monoclinic Co₂La₃Ni₄ (C2/m, #12) by r2SCAN+rVV10 → cell volume per atom 18.6 Å3/atom
fluorite-type PtSn2 (Fm-3m) by r2SCAN+rVV10 → cell volume per atom 22.4 Å3/atom; vs experimental value: volume = 22.25 Å³/atom (diffraction)
Hf2PtSi3 (Fmmm) by PET-OMat-S (machine-learned potential) → cell volume per atom 16.8 Å3/atom
Li8Ba2BiSb3 (Pm) by GGA-PBEsol → cell volume per atom 24.3 Å3/atom
cubic AlIrRhZn (P4̄3m, #215) by MACE-MPA-0 (machine-learned potential) → cell volume per atom 13.7 Å3/atom
Sr3Sn2GeF18 (R32) by r²SCAN → cell volume per atom 16.2 Å3/atom
Mg4Ag5Zn (P4/mmm) by PET-OMat-S (machine-learned potential) → cell volume per atom 18.0 Å3/atom
monoclinic La₂NiPdZn (Cm, #8) by GGA-PBEsol → cell volume per atom 20.9 Å3/atom
orthorhombic ordered CdS₀.₇₅Se₀.₂₅ (Pmmm, #47) by GGA-PBEsol → cell volume per atom 20.4 Å3/atom
orthorhombic FeHf₆Ni (Fmmm, #69) by PET-OMat-S (machine-learned potential) → cell volume per atom 18.9 Å3/atom
trigonal AsIn₄N₃ (P3m1, #156) by PET-OMat-S (machine-learned potential) → cell volume per atom 18.9 Å3/atom
triclinic SSe₁₀TeZr₆ (P1, #1) by rev-vdW-DF2 → cell volume per atom 25.5 Å3/atom
tetragonal MnW₄ (I4/m, #87) by r²SCAN → cell volume per atom 15.3 Å3/atom
hexagonal CrIr₆Mn (P6̄m2, #187) by SCAN+rVV10 → cell volume per atom 13.1 Å3/atom
tetragonal GeO₈SiZr₂ (I4̄m2, #119) by rigid-ion Morse (force field) → cell volume per atom 11.4 Å3/atom
Mn2ZnAl (P4/mmm) by GGA-PBEsol → cell volume per atom 12.7 Å3/atom
monoclinic Al₂C₂TaZr₃ (Cm, #8) by GGA-PBEsol → cell volume per atom 16.1 Å3/atom
Fe3Co3Pd (I4mm) by GGA-PBEsol → cell volume per atom 11.5 Å3/atom
Nb3Ga2C (P4132) by r²SCAN → cell volume per atom 14.6 Å3/atom
Cu3TaSSe3 (R3m) by GGA-PBEsol → cell volume per atom 21.5 Å3/atom
Ag2HgSiSTe3 (Cm) by GGA-PBEsol → cell volume per atom 28.1 Å3/atom
hexagonal SrTe (P6₃/mmc, #194) by GGA-PBEsol → cell volume per atom 36.6 Å3/atom
tetragonal Ba₄BiLi₄Sb₃ (I4mm, #107) by HSE → cell volume per atom 31.3 Å3/atom
LaPtSiGe (Amm2) by r2SCAN+SOC → cell volume per atom 20.4 Å3/atom